Computed values

r²SCAN run on NaBaLaBr6 (space group P3, No. 143) finished: bulk modulus = 30 GPa
rSCAN run on WVSe4 (space group Cmm2, No. 35) finished: electronic DOS in a window of about ±0.2 eV centered on the Fermi energy = 0.486 states/eV per atom
HISS run on Zr3Pt4As4 (space group I-42m, No. 121) finished: calculated direct band gap = 1.296 eV, hole eff. mass (directional harmonic avg.) = 0.304 m0
MACE-MPA-0 (machine-learned potential) run on CaC2 (space group P-1, No. 2) (remark: doubtful) finished: atomic volume = 16 Å3/atom; vs experimental value: volume 16.32 Å³/atom (diffraction)
GGA-PBEsol run on AlB2-type CrB2, +3% (0001) biaxial strain finished: magnetization M = 0.1 μ_B/atom
MN12-SX run on RbTlP (space group C2/m, No. 12) finished: calculated E_g = 0.2 eV
EAM (force field) run on PtAu4Ag4 (space group I4/mmm, No. 139) finished: bulk modulus = 150 GPa
r²SCAN run on Ga2Al5Sb7 (space group R3m, No. 160), +2% (0001) biaxial strain finished: atomic volume = 30 Å3/atom